Relaxed structures from a DFT study of interstitial C in Si3N4 (P31c)

They can include metastable forms and reference structures, such as a clean host or a free molecule. Learned potentials proposed many of the starting structures, and made any amorphous part.

A periodic cell (CN48Si36, charge +2), relaxed in HSE06 with forces of up to 0.40 eV/Å left:
85
Lattice="3.8763 -6.7139 5.6197 -7.7525 0 5.6197 -3.8763 -6.7139 -5.6197" pbc="T T T"
N -3.893 -6.709 -3.978
N -2.697 -8.877 -2.604
N -6.363 -6.701 -2.558
N -2.631 -4.575 -2.617
N -5.061 -9.346 -1.295
N -1.037 -6.408 -1.295
Si -3.603 -8.425 -1.2
N -3.883 -6.718 -1.17
N -8.831 -6.321 -1.224
Si -2.577 -5.586 -1.167
N -5.594 -4.416 -1.217
N -1.168 -2.603 -1.247
Si -5.527 -6.151 -1.138
Si -6.204 -9.574 -0.01
Si -8.006 -7.245 0.023
Si -0.181 -7.132 -0.01
Si -5.226 -3.28 0.039
Si -2.322 -2.886 0.019
Si -1.843 -10.352 0.098
N -2.692 -8.887 0.207
N -6.355 -6.737 0.241
N -2.689 -4.58 0.212
N -5.566 -9.016 1.526
N -1.019 -7.074 1.484
N -8.817 -6.976 1.543
N -1.703 -2.314 1.542
N -1.325 -10.982 1.614
Si -2.559 -7.866 1.614
N -3.869 -6.735 1.637
Si -3.573 -5.026 1.645
N -5.043 -4.105 1.554
Si 0.217 -11.736 1.728
Si -10.325 -7.836 1.65
Si -5.509 -7.288 1.651
Si -1.665 -0.592 1.667
N -0.073 -4.517 2.398
N -3.904 -11.196 2.489
N -7.747 -4.47 2.511
Si -4.12 -12.872 2.834
Si -5.224 -10.148 2.769
Si -7.96 -6.154 2.803
Si -0.263 -6.192 2.798
Si 1.468 -3.859 2.753
Si -6.173 -3.806 2.825
Si -1.381 -3.457 2.792
Si -2.363 -10.566 2.915
Si -9.065 -3.429 2.864
N -6.556 -11.241 3.025
N -2.584 -8.854 3.012
N 1.355 -6.795 3.006
N -2.649 -4.608 3.025
N -6.559 -2.121 3.041
N -6.326 -6.7 3.052
N -4.845 -9.362 4.294
N -1.045 -6.418 4.343
N 1.86 -4.559 4.312
N -5.563 -4.38 4.348
Si -6.51 -12.289 4.373
Si -3.431 -8.357 4.42
Si 2.146 -6.253 4.426
Si -5.478 -6.103 4.448
N -3.858 -6.698 4.455
Si -2.556 -5.565 4.457
Si -7.444 -1.69 4.466
N -7.36 -8.826 5.235
N -0.015 -8.964 5.321
N -3.902 -2.209 5.319
C -7.865 -9.984 5.4
Si -5.786 -9.495 5.644
Si -0.263 -7.287 5.639
Si -5.239 -3.257 5.626
N -6.826 -11.011 5.729
N -2.686 -4.545 5.834
N -6.513 -2.092 5.842
N -2.603 -8.798 5.851
N 1.388 -6.781 5.857
N -6.294 -6.664 5.863
N -5.42 -8.997 7.191
N -1.042 -7.003 7.179
Si -3.586 -4.973 7.242
N -5.073 -4.092 7.158
Si -2.563 -7.817 7.282
Si -5.477 -7.242 7.275
N -3.863 -6.673 7.287
N -3.926 -6.69 10.081

A periodic cell (CN48Si36, charge +1, net moment 1 μB), relaxed in HSE06 with forces of up to 0.40 eV/Å left:
85
Lattice="3.8763 -6.7139 5.6197 -7.7525 0 5.6197 -3.8763 -6.7139 -5.6197" pbc="T T T"
N -3.871 -6.744 -3.976
N -2.66 -8.867 -2.586
N -6.348 -6.772 -2.614
N -2.621 -4.631 -2.559
N -1.679 -11.12 -1.282
N -5.026 -9.357 -1.259
N -1.002 -6.479 -1.288
N -8.775 -6.449 -1.283
N -5.66 -4.512 -1.298
N -1.063 -2.699 -1.273
Si -3.543 -8.456 -1.155
N -3.875 -6.759 -1.165
Si -5.518 -6.24 -1.191
Si -2.529 -5.683 -1.172
C -3.812 -2.646 -0.419
Si -1.329 -10.018 0.009
Si -6.18 -9.61 0.021
Si -7.973 -7.303 0.004
Si -0.207 -7.312 0.013
Si -5.431 -3.506 0.051
Si -2.039 -3.116 0.058
N -2.603 -8.857 0.225
N -6.319 -6.799 0.216
N -2.521 -4.748 0.277
N -1.149 -10.847 1.542
N -5.553 -9.061 1.547
N -8.773 -7.044 1.531
N -5.056 -4.214 1.549
N -1.669 -2.335 1.529
Si -10.3 -7.861 1.647
Si -5.492 -7.334 1.649
N -1.004 -7.05 1.557
Si -3.54 -5.08 1.644
Si -1.625 -0.594 1.617
Si 0.325 -11.759 1.658
Si -2.534 -7.875 1.651
N -3.858 -6.767 1.658
N 0.003 -4.44 2.421
N -3.89 -11.239 2.464
N -7.733 -4.527 2.497
Si -4.1 -12.918 2.811
Si -2.327 -10.591 2.782
Si -5.226 -10.191 2.815
Si -7.951 -6.216 2.809
Si -0.203 -6.107 2.769
Si -6.172 -3.88 2.846
Si 1.578 -3.834 2.803
Si -9.074 -3.494 2.805
Si -1.35 -3.447 2.837
N -6.5 -11.349 3.038
N -2.666 -8.901 3.028
N -6.307 -6.724 3.031
N 1.442 -6.65 3.004
N -2.688 -4.54 3.019
N -6.487 -2.174 3.014
N -5.024 -9.37 4.347
N -1.011 -6.073 4.333
Si -3.56 -8.444 4.44
Si 2.286 -6.13 4.424
Si -2.62 -5.511 4.44
N -5.553 -4.444 4.365
Si -7.373 -1.724 4.438
Si -6.42 -12.33 4.463
N -0.136 -8.356 4.524
N -3.847 -6.735 4.455
Si -5.494 -6.181 4.463
N -7.729 -8.993 5.334
N -3.872 -2.265 5.309
Si -6.16 -9.636 5.636
Si -0.231 -6.899 5.573
Si -5.205 -3.309 5.634
N -2.643 -8.903 5.836
N -6.314 -6.789 5.84
N 1.443 -6.686 5.831
N -6.479 -2.136 5.84
N -6.528 -11.325 5.856
N -2.709 -4.57 5.86
N -1.008 -7.049 7.099
N -5.548 -9.061 7.176
Si -2.545 -7.883 7.239
N -5.032 -4.122 7.163
Si -5.489 -7.322 7.268
N -3.853 -6.753 7.263
Si -3.569 -5.04 7.281
N -3.856 -6.747 10.07

A periodic cell (CN48Si36, charge -1, net moment 1 μB), relaxed in HSE06 with forces of up to 0.19 eV/Å left:
85
Lattice="3.8763 -6.7139 5.6197 -7.7525 0 5.6197 -3.8763 -6.7139 -5.6197" pbc="T T T"
N -3.887 -6.692 -3.955
N -2.695 -8.839 -2.591
N -6.329 -6.62 -2.587
N -2.698 -4.559 -2.559
N -1.672 -11.106 -1.315
N -5.049 -9.31 -1.268
N -1.07 -6.457 -1.272
N -8.805 -6.388 -1.277
N -5.554 -4.38 -1.291
N -1.215 -2.543 -1.251
Si -2.566 -5.587 -1.167
Si -3.562 -8.413 -1.14
N -3.878 -6.711 -1.132
Si -5.504 -6.098 -1.118
Si -1.297 -10.017 -0.04
Si -6.191 -9.508 0.042
Si -8.005 -7.268 -0.003
Si -0.196 -7.278 -0.022
Si -2.327 -2.869 0.036
N -2.572 -8.901 0.183
N -6.372 -6.811 0.158
N -2.546 -4.575 0.221
N -4.959 -5.207 1.411
N -1.163 -10.823 1.503
N -5.571 -8.924 1.543
N -0.946 -7.076 1.539
N -8.807 -6.995 1.533
C -5.416 -3.933 1.451
Si 0.313 -11.712 1.646
Si -5.409 -7.008 1.631
Si -3.314 -5.303 1.592
N -1.71 -2.273 1.556
Si -2.401 -8.02 1.652
Si -10.329 -7.812 1.656
N -3.648 -6.972 1.685
Si -1.649 -0.536 1.659
N -3.905 -11.163 2.493
N -0.005 -4.459 2.491
N -7.88 -4.471 2.622
Si -4.109 -12.842 2.824
Si -2.308 -10.599 2.804
Si -5.243 -10.076 2.773
Si -7.997 -6.181 2.839
Si -0.219 -6.148 2.814
Si 1.56 -3.804 2.799
Si -1.351 -3.413 2.819
Si -6.372 -3.707 2.913
Si -9.182 -3.391 2.856
N -6.512 -11.262 3.029
N 1.42 -6.665 3.034
N -2.603 -4.599 2.996
N -2.571 -8.921 3.08
N -6.39 -6.733 3.072
N -6.672 -2.024 3.051
N -5.016 -9.298 4.332
N -1.037 -6.367 4.344
Si -6.44 -12.259 4.448
Si -3.576 -8.331 4.383
N -3.905 -6.631 4.408
Si -5.544 -6.084 4.423
N -5.656 -4.35 4.369
Si 2.228 -6.108 4.458
Si -2.568 -5.534 4.455
Si -7.504 -1.623 4.491
N -7.717 -8.96 5.287
N 0.013 -8.892 5.265
N -3.922 -2.232 5.299
Si -1.409 -9.829 5.5
Si -6.144 -9.577 5.618
Si -0.236 -7.222 5.626
Si -5.268 -3.241 5.624
N -2.638 -8.628 5.761
N -6.326 -6.71 5.83
N 1.406 -6.691 5.85
N -2.682 -4.513 5.835
N -6.543 -2.074 5.847
N -6.527 -11.263 5.85
N -5.053 -4.054 7.148
N -5.57 -8.992 7.163
N -1.031 -6.995 7.17
Si -2.587 -7.77 7.256
Si -5.514 -7.251 7.259
N -3.897 -6.643 7.265
Si -3.569 -4.95 7.259
N -3.897 -6.643 10.113

A periodic cell (CN48Si36, charge -2), relaxed in HSE06 with forces of up to 0.29 eV/Å left:
85
Lattice="3.8763 -6.7139 5.6197 -7.7525 0 5.6197 -3.8763 -6.7139 -5.6197" pbc="T T T"
N -3.914 -6.665 -3.992
N -6.348 -6.569 -2.643
N -2.623 -4.529 -2.61
N -2.8 -8.812 -2.544
N -1.754 -11.085 -1.269
N -3.786 -6.583 -1.27
N -8.855 -6.407 -1.274
N -0.988 -6.326 -1.251
N -5.546 -4.326 -1.299
N -1.172 -2.597 -1.259
Si -5.447 -6.095 -1.209
Si -2.519 -5.515 -1.182
Si -3.865 -8.356 -1.04
N -5.541 -7.896 -0.434
Si -1.437 -9.929 -0.005
Si -6.141 -9.492 -0.039
Si -8.05 -7.27 0.016
Si -0.243 -7.237 0.014
Si -5.238 -3.242 0.002
Si -2.316 -2.846 0.036
N -2.697 -8.774 0.231
C -6.309 -6.727 0.226
N -2.677 -4.529 0.225
N -1.203 -10.759 1.528
N -1.044 -7.031 1.548
N -5.048 -4.058 1.542
N -8.833 -6.987 1.572
Si -3.591 -5.015 1.627
N -1.706 -2.294 1.58
Si 0.275 -11.68 1.657
N -5.684 -9.057 1.672
Si -10.368 -7.812 1.71
Si -2.587 -7.821 1.654
Si -5.508 -7.327 1.708
N -3.885 -6.705 1.677
Si -1.656 -0.55 1.653
N 0.01 -4.527 2.334
N -7.752 -4.449 2.49
N -3.925 -11.144 2.56
Si -4.129 -12.828 2.841
Si -2.34 -10.501 2.823
Si -0.238 -6.157 2.803
Si -7.965 -6.143 2.821
Si -6.187 -3.802 2.829
Si 1.487 -3.764 2.829
Si -1.321 -3.523 2.802
Si -9.093 -3.402 2.813
Si -5.289 -10.138 2.883
N -2.647 -4.633 2.992
N -6.577 -2.112 3.043
N -6.555 -11.308 3.065
N -2.701 -8.815 3.055
N -6.336 -6.67 3.09
N 1.397 -6.696 3.055
N -1.044 -6.379 4.347
N -5.052 -9.315 4.41
N -5.608 -4.372 4.375
N -0.971 -3.138 4.395
Si -6.486 -12.29 4.473
Si -3.586 -8.379 4.477
N -3.892 -6.679 4.49
Si -5.523 -6.104 4.492
Si 2.206 -6.102 4.464
Si -2.574 -5.528 4.478
Si -7.458 -1.673 4.483
N -7.795 -8.926 5.316
N -0.012 -8.912 5.341
N -3.945 -2.237 5.321
Si -6.223 -9.57 5.648
Si -0.251 -7.228 5.633
Si -5.26 -3.25 5.665
N -6.586 -11.258 5.849
N 1.396 -6.726 5.84
N -2.636 -8.786 5.857
N -6.347 -6.723 5.87
N -2.747 -4.53 5.853
N -6.543 -2.076 5.873
N -5.578 -8.992 7.168
N -1.049 -6.979 7.172
N -5.08 -4.052 7.203
Si -2.578 -7.796 7.284
Si -5.521 -7.262 7.287
N -3.899 -6.68 7.296
Si -3.6 -4.958 7.272
N -3.923 -6.692 10.094

A periodic cell (CN48Si36, net moment 2 μB), relaxed in HSE06 with forces of up to 0.22 eV/Å left:
85
Lattice="3.8763 -6.7139 5.6197 -7.7525 0 5.6197 -3.8763 -6.7139 -5.6197" pbc="T T T"
N -3.872 -6.747 -3.975
N -2.655 -8.87 -2.582
N -6.345 -6.779 -2.613
N -2.608 -4.656 -2.572
N -1.676 -11.124 -1.277
N -5.023 -9.362 -1.259
N -1.005 -6.48 -1.275
N -8.772 -6.444 -1.284
N -5.698 -4.52 -1.283
N -1.06 -2.701 -1.267
Si -3.545 -8.452 -1.156
N -3.877 -6.755 -1.161
Si -5.526 -6.231 -1.188
Si -2.532 -5.667 -1.154
C -3.796 -2.646 -0.476
Si -1.331 -10.02 0.014
Si -6.179 -9.608 0.019
Si -7.976 -7.303 0.004
Si -0.205 -7.31 0.024
Si -5.338 -3.463 0.026
Si -2.128 -3.076 0.036
N -2.602 -8.853 0.226
N -6.321 -6.809 0.219
N -2.511 -4.749 0.297
N -1.151 -10.847 1.547
N -5.556 -9.059 1.549
N -8.772 -7.047 1.534
N -5.067 -4.232 1.538
N -1.631 -2.345 1.524
Si -10.303 -7.864 1.649
N -1.005 -7.056 1.566
Si -3.542 -5.071 1.643
Si -1.627 -0.616 1.615
Si 0.324 -11.764 1.66
Si -2.537 -7.876 1.658
Si -5.49 -7.33 1.652
N -3.858 -6.766 1.663
N 0.01 -4.456 2.42
N -3.894 -11.241 2.46
N -7.735 -4.527 2.502
Si -4.095 -12.924 2.802
Si -2.328 -10.599 2.798
Si -5.221 -10.19 2.816
Si -7.961 -6.211 2.818
Si -0.204 -6.125 2.797
Si -6.168 -3.881 2.829
Si 1.574 -3.843 2.807
Si -9.078 -3.494 2.822
Si -1.34 -3.453 2.824
N -6.5 -11.347 3.041
N -2.689 -8.911 3.022
N -6.315 -6.727 3.034
N 1.46 -6.631 3
N -2.693 -4.53 3.021
N -6.486 -2.174 3.011
N -5.026 -9.369 4.351
Si -3.553 -8.446 4.449
N -0.187 -8.293 4.44
Si 2.283 -6.14 4.439
N -0.994 -6.005 4.358
Si -2.61 -5.501 4.441
N -5.554 -4.443 4.36
Si -7.378 -1.735 4.44
Si -6.421 -12.333 4.464
N -3.842 -6.732 4.455
Si -5.489 -6.18 4.459
N -7.732 -8.993 5.34
N -3.873 -2.264 5.309
Si -0.242 -6.962 5.547
Si -6.16 -9.634 5.642
Si -5.204 -3.312 5.633
N -2.634 -8.905 5.833
N -6.308 -6.789 5.839
N 1.442 -6.705 5.835
N -6.47 -2.134 5.839
N -6.533 -11.322 5.854
N -2.723 -4.562 5.863
N -1.01 -7.043 7.101
N -5.548 -9.063 7.182
Si -2.533 -7.887 7.231
N -5.031 -4.122 7.167
Si -5.486 -7.323 7.27
N -3.85 -6.757 7.264
Si -3.568 -5.043 7.283
N -3.852 -6.751 10.071

A periodic cell (CN48Si36), relaxed in HSE06 with forces of up to 0.20 eV/Å left:
85
Lattice="3.8763 -6.7139 5.6197 -7.7525 0 5.6197 -3.8763 -6.7139 -5.6197" pbc="T T T"
N -3.863 -6.74 -3.972
N -2.646 -8.865 -2.583
N -6.346 -6.782 -2.617
N -2.62 -4.632 -2.561
N -1.674 -11.125 -1.279
N -5.016 -9.363 -1.258
N -1.006 -6.477 -1.275
N -8.769 -6.449 -1.29
N -5.692 -4.527 -1.305
N -1.063 -2.688 -1.273
Si -3.539 -8.45 -1.158
N -3.874 -6.754 -1.165
Si -5.525 -6.239 -1.195
Si -2.534 -5.661 -1.157
C -3.843 -2.617 -0.404
Si -1.33 -10.018 0.008
Si -6.175 -9.612 0.019
Si -7.972 -7.303 0.002
Si -0.204 -7.309 0.026
Si -5.39 -3.507 0.038
Si -2.105 -3.044 0.05
N -2.594 -8.847 0.221
N -6.318 -6.807 0.216
N -2.535 -4.715 0.277
N -1.151 -10.848 1.541
N -5.554 -9.057 1.545
N -8.766 -7.044 1.535
N -1.628 -2.335 1.541
Si -10.297 -7.861 1.648
Si -5.485 -7.33 1.65
N -1.002 -7.053 1.572
Si -3.545 -5.067 1.641
N -5.079 -4.247 1.556
Si -1.618 -0.604 1.615
Si 0.328 -11.756 1.658
Si -2.538 -7.875 1.657
N -3.854 -6.761 1.657
N -3.9 -11.252 2.449
N 0.019 -4.44 2.398
N -7.74 -4.528 2.512
Si -4.102 -12.936 2.785
Si -2.339 -10.602 2.782
Si -5.217 -10.187 2.813
Si -7.952 -6.214 2.821
Si -0.192 -6.102 2.785
Si -6.173 -3.886 2.845
Si 1.584 -3.838 2.804
Si -9.078 -3.487 2.819
Si -1.333 -3.452 2.829
N -6.497 -11.346 3.039
N -2.721 -8.922 3.002
N -6.306 -6.728 3.035
N 1.46 -6.636 2.998
N -2.684 -4.534 3.015
N -6.478 -2.176 3.02
N -5.027 -9.367 4.347
N -0.96 -5.97 4.347
Si 2.287 -6.142 4.435
Si -2.589 -5.507 4.438
N -5.548 -4.446 4.369
Si -7.372 -1.728 4.44
Si -6.413 -12.331 4.46
Si -3.541 -8.46 4.454
N -0.347 -8.335 4.532
N -3.824 -6.739 4.457
Si -5.476 -6.183 4.461
N -7.731 -8.99 5.34
N -3.867 -2.264 5.307
Si -0.223 -6.968 5.508
Si -6.159 -9.632 5.637
Si -5.197 -3.312 5.637
N -6.303 -6.793 5.836
N 1.456 -6.715 5.831
N -6.466 -2.132 5.84
N -6.526 -11.322 5.854
N -2.688 -8.962 5.868
N -2.715 -4.568 5.858
N -1.005 -7.059 7.079
N -5.553 -9.062 7.18
Si -2.533 -7.898 7.227
N -5.021 -4.12 7.169
Si -5.482 -7.323 7.27
N -3.845 -6.76 7.262
Si -3.56 -5.046 7.28
N -3.846 -6.747 10.069

A periodic cell (CN48Si36, charge +4), relaxed in DD-RSH-CAM with forces of up to 0.12 eV/Å left:
85
Lattice="3.8763 -6.7139 5.6197 -7.7525 0 5.6197 -3.8763 -6.7139 -5.6197" pbc="T T T"
N -3.927 -6.703 -3.978
N -2.63 -8.825 -2.628
N -6.334 -6.677 -2.616
N -2.802 -4.518 -2.478
N -8.764 -6.46 -1.36
N -1.663 -11.118 -1.275
N -5.022 -9.321 -1.276
N -1.018 -6.42 -1.295
N -5.573 -4.401 -1.293
N -1.117 -2.685 -1.288
Si -3.554 -8.404 -1.184
N -3.872 -6.71 -1.182
Si -5.497 -6.126 -1.2
Si -2.575 -5.593 -1.127
Si -7.894 -7.312 -0.171
Si -5.197 -3.26 -0.052
Si -1.373 -9.986 -0.021
Si -6.133 -9.626 0.019
Si -0.211 -7.314 0.018
Si -2.283 -2.908 0.024
N -2.587 -8.789 0.176
N -6.32 -6.746 0.18
N -2.607 -4.594 0.241
C -9.045 -5.303 1.171
N -8.877 -6.724 1.332
N -1.194 -10.805 1.502
N -5.566 -9.017 1.549
N -1.008 -7.022 1.522
N -4.953 -4.082 1.507
N -1.658 -2.322 1.532
Si -10.457 -7.872 1.595
Si -2.537 -7.837 1.627
Si -5.476 -7.293 1.598
N -3.859 -6.719 1.625
Si -3.479 -5.05 1.639
Si -1.68 -0.603 1.626
Si 0.155 -11.743 1.817
N -8.33 -4.688 2.062
N -3.889 -11.18 2.494
N 0.011 -4.464 2.522
Si -4.082 -12.861 2.731
Si -2.334 -10.527 2.809
Si -5.217 -10.141 2.82
Si -0.215 -6.152 2.806
Si 1.579 -3.838 2.823
Si -1.336 -3.443 2.824
Si -9.325 -3.334 2.836
Si -7.939 -6.252 2.875
Si -5.651 -3.575 2.911
N -2.675 -8.851 2.999
N 1.437 -6.66 3.011
N -6.317 -6.633 2.978
N -2.622 -4.592 3.043
N -6.521 -2.158 2.987
N -6.511 -11.298 3.074
N -5.003 -9.325 4.349
N -1.022 -6.424 4.323
Si -6.407 -12.401 4.364
Si -3.526 -8.398 4.427
N -3.859 -6.706 4.442
Si -5.473 -6.15 4.439
Si 2.242 -6.134 4.445
N -5.525 -4.387 4.364
Si -7.429 -1.731 4.429
Si -2.531 -5.593 4.461
N -7.711 -9.031 5.332
N 0.04 -8.971 5.294
N -3.867 -2.268 5.364
Si -6.105 -9.521 5.625
Si -0.21 -7.285 5.578
Si -5.212 -3.291 5.7
N -2.599 -8.828 5.804
N -6.32 -6.766 5.79
N 1.43 -6.766 5.809
N -6.491 -2.12 5.814
N -2.657 -4.581 5.853
N -6.194 -11.459 6.023
N -1.013 -7.033 7.113
N -5.581 -8.971 7.165
Si -2.546 -7.82 7.194
N -5.026 -4.117 7.18
Si -5.499 -7.229 7.252
N -3.857 -6.712 7.268
Si -3.543 -5.012 7.275
N -3.865 -6.739 10.082

A periodic cell (CN48Si36, charge +3, net moment 1 μB), relaxed in DD-RSH-CAM with forces of up to 0.14 eV/Å left:
85
Lattice="3.8763 -6.7139 5.6197 -7.7525 0 5.6197 -3.8763 -6.7139 -5.6197" pbc="T T T"
N -3.903 -6.69 -3.983
N -2.623 -8.821 -2.639
N -6.325 -6.676 -2.614
N -2.714 -4.564 -2.502
N -1.665 -11.104 -1.296
N -5.015 -9.325 -1.279
N -8.768 -6.462 -1.345
N -5.556 -4.403 -1.305
N -1.132 -2.659 -1.251
Si -3.544 -8.408 -1.188
N -3.865 -6.716 -1.178
N -1.022 -6.438 -1.247
Si -5.488 -6.13 -1.198
Si -2.573 -5.596 -1.111
Si -7.904 -7.304 -0.13
Si -1.36 -9.992 -0.02
Si -6.145 -9.619 0.007
Si -0.2 -7.331 0.039
Si -5.208 -3.271 -0.044
Si -2.3 -2.896 0.038
N -2.577 -8.793 0.18
N -6.311 -6.763 0.177
N -2.654 -4.579 0.249
C -8.805 -5.225 1.072
N -8.831 -6.688 1.395
N -1.158 -10.815 1.501
N -5.558 -9.027 1.538
N -1.005 -7.032 1.535
N -5.048 -4.125 1.488
N -1.661 -2.309 1.539
Si -10.411 -7.833 1.597
Si -2.544 -7.832 1.631
Si -5.481 -7.303 1.605
N -3.868 -6.716 1.637
Si -1.659 -0.585 1.626
Si -3.546 -5.025 1.655
Si 0.249 -11.728 1.763
N -8.064 -4.595 2.2
N -3.88 -11.189 2.497
N 0.005 -4.464 2.513
Si -4.08 -12.873 2.747
Si -6.124 -3.798 2.739
Si -2.315 -10.54 2.799
Si -5.208 -10.142 2.816
Si -0.215 -6.151 2.811
Si 1.578 -3.83 2.789
Si -1.345 -3.442 2.819
Si -7.95 -6.242 2.923
Si -9.245 -3.369 2.867
N -2.676 -8.86 2.994
N -6.331 -6.684 2.996
N 1.439 -6.657 3.016
N -2.628 -4.592 3.035
N -6.615 -2.184 2.964
N -6.507 -11.292 3.064
N -5.004 -9.324 4.348
N -1.026 -6.42 4.328
N -5.675 -4.406 4.295
Si -6.391 -12.367 4.385
Si -3.531 -8.398 4.424
N -3.871 -6.701 4.442
Si -5.496 -6.153 4.443
Si 2.244 -6.12 4.447
Si -7.436 -1.704 4.426
Si -2.542 -5.59 4.452
N -7.7 -9.038 5.341
N 0.022 -8.965 5.313
N -3.873 -2.265 5.353
Si -6.091 -9.536 5.645
Si -0.219 -7.278 5.594
Si -5.24 -3.292 5.61
N -2.605 -8.825 5.803
N -6.31 -6.792 5.809
N 1.428 -6.755 5.813
N -2.664 -4.576 5.839
N -6.472 -2.075 5.8
N -6.158 -11.403 6.058
N -1.023 -7.03 7.127
N -5.043 -4.117 7.124
N -5.557 -8.993 7.19
Si -2.555 -7.833 7.215
Si -5.487 -7.25 7.268
N -3.856 -6.703 7.268
Si -3.552 -5.004 7.26
N -3.86 -6.703 10.088

A periodic cell (CN48Si36, charge +2), relaxed in DD-RSH-CAM with forces of up to 0.24 eV/Å left:
85
Lattice="3.8763 -6.7139 5.6197 -7.7525 0 5.6197 -3.8763 -6.7139 -5.6197" pbc="T T T"
N -3.894 -6.705 -3.98
N -2.711 -8.88 -2.612
N -6.358 -6.691 -2.565
N -2.629 -4.586 -2.618
N -5.06 -9.346 -1.291
N -1.033 -6.41 -1.287
Si -3.602 -8.425 -1.201
N -3.885 -6.721 -1.173
N -8.834 -6.327 -1.23
Si -2.578 -5.592 -1.165
N -5.592 -4.414 -1.215
N -1.171 -2.605 -1.25
Si -5.527 -6.149 -1.14
Si -6.206 -9.574 -0.008
Si -8.007 -7.246 0.024
Si -0.18 -7.135 -0.001
Si -5.223 -3.279 0.043
Si -2.322 -2.883 0.022
Si -1.833 -10.353 0.095
N -2.684 -8.892 0.202
N -6.352 -6.749 0.234
N -2.696 -4.576 0.206
N -5.567 -9.018 1.528
N -1.021 -7.072 1.489
N -8.814 -6.979 1.546
N -1.703 -2.316 1.546
N -1.328 -10.974 1.617
Si -2.561 -7.868 1.609
Si -10.327 -7.832 1.648
Si -5.506 -7.29 1.647
N -3.868 -6.736 1.632
Si -3.574 -5.027 1.641
N -5.045 -4.107 1.556
Si 0.213 -11.734 1.728
Si -1.665 -0.593 1.663
N -0.073 -4.516 2.419
N -3.906 -11.197 2.506
N -7.749 -4.47 2.527
Si -4.118 -12.873 2.833
Si -5.221 -10.145 2.776
Si -7.963 -6.153 2.808
Si -0.261 -6.191 2.801
Si 1.468 -3.861 2.756
Si -6.176 -3.808 2.828
Si -1.382 -3.457 2.796
Si -2.366 -10.568 2.919
Si -9.069 -3.432 2.863
N -6.546 -11.251 3.016
N -2.6 -8.857 3.006
N 1.363 -6.776 2.999
N -6.325 -6.688 3.041
N -2.642 -4.616 3.017
N -6.572 -2.125 3.034
N -4.851 -9.356 4.302
N -1.044 -6.42 4.344
N 1.867 -4.558 4.314
N -5.561 -4.378 4.349
Si -6.512 -12.29 4.368
Si -3.436 -8.356 4.417
N -3.857 -6.696 4.449
Si 2.149 -6.249 4.425
Si -5.476 -6.102 4.441
Si -2.556 -5.566 4.453
Si -7.447 -1.691 4.464
N -0.014 -8.963 5.337
N -7.355 -8.829 5.254
N -3.902 -2.209 5.336
C -7.856 -9.98 5.409
Si -0.261 -7.287 5.642
Si -5.239 -3.255 5.628
N -6.826 -11.004 5.726
Si -5.788 -9.49 5.65
N -2.595 -8.79 5.842
N 1.391 -6.79 5.85
N -2.696 -4.543 5.826
N -6.506 -2.081 5.836
N -6.291 -6.671 5.852
N -5.417 -8.995 7.194
N -1.044 -7.005 7.18
Si -3.586 -4.976 7.238
N -5.074 -4.093 7.158
Si -2.565 -7.818 7.278
Si -5.478 -7.24 7.269
N -3.865 -6.674 7.281
N -3.925 -6.691 10.075

A periodic cell (CN48Si36, charge +1, net moment 1 μB), relaxed in DD-RSH-CAM with forces of up to 0.24 eV/Å left:
85
Lattice="3.8763 -6.7139 5.6197 -7.7525 0 5.6197 -3.8763 -6.7139 -5.6197" pbc="T T T"
N -3.87 -6.745 -3.982
N -2.669 -8.87 -2.594
N -6.344 -6.763 -2.62
N -2.615 -4.638 -2.568
N -1.678 -11.118 -1.28
N -5.029 -9.359 -1.258
N -8.773 -6.45 -1.278
N -1 -6.481 -1.286
N -5.659 -4.513 -1.294
N -1.061 -2.701 -1.271
Si -3.545 -8.457 -1.16
N -3.874 -6.761 -1.17
Si -5.516 -6.239 -1.195
Si -2.528 -5.685 -1.175
C -3.812 -2.64 -0.404
Si -1.328 -10.016 0.013
Si -6.182 -9.611 0.024
Si -7.972 -7.306 0.009
Si -0.207 -7.314 0.016
Si -5.434 -3.505 0.051
Si -2.036 -3.116 0.059
N -2.598 -8.85 0.218
N -6.316 -6.808 0.209
N -2.529 -4.745 0.268
N -1.152 -10.847 1.545
N -5.552 -9.063 1.549
N -8.771 -7.042 1.534
N -5.057 -4.21 1.549
N -1.667 -2.339 1.53
Si -10.299 -7.86 1.643
Si -2.534 -7.874 1.647
Si -5.491 -7.336 1.646
N -1.004 -7.047 1.559
Si -3.541 -5.081 1.639
Si -1.624 -0.596 1.614
Si 0.323 -11.76 1.653
N -3.859 -6.767 1.653
N 0.004 -4.442 2.435
N -3.889 -11.236 2.478
N -7.732 -4.527 2.508
Si -4.097 -12.913 2.82
Si -2.328 -10.591 2.788
Si -5.225 -10.192 2.818
Si -7.95 -6.214 2.812
Si -0.204 -6.106 2.775
Si -6.173 -3.881 2.848
Si 1.577 -3.835 2.806
Si -9.071 -3.496 2.808
Si -1.347 -3.451 2.84
N -6.495 -11.356 3.03
N -2.673 -8.902 3.022
N -6.304 -6.716 3.024
N 1.443 -6.646 3
N -2.679 -4.551 3.011
N -6.496 -2.175 3.006
N -5.028 -9.37 4.349
N -1.012 -6.083 4.338
Si -3.563 -8.444 4.436
N -3.849 -6.735 4.45
Si 2.287 -6.129 4.421
Si -2.619 -5.515 4.437
N -5.551 -4.442 4.365
Si -7.373 -1.723 4.435
Si -6.42 -12.331 4.458
Si -5.495 -6.179 4.459
N -0.136 -8.35 4.553
N -7.73 -8.993 5.346
N -3.871 -2.265 5.321
Si -6.163 -9.636 5.639
Si -0.231 -6.889 5.585
Si -5.203 -3.307 5.636
N -6.538 -11.323 5.848
N -2.638 -8.896 5.829
N -6.312 -6.798 5.834
N 1.445 -6.69 5.827
N -6.472 -2.13 5.833
N -2.717 -4.569 5.852
N -1.01 -7.04 7.107
N -5.547 -9.064 7.178
Si -2.547 -7.88 7.236
N -5.035 -4.122 7.164
Si -5.49 -7.324 7.265
N -3.856 -6.752 7.258
Si -3.57 -5.04 7.276
N -3.856 -6.747 10.064
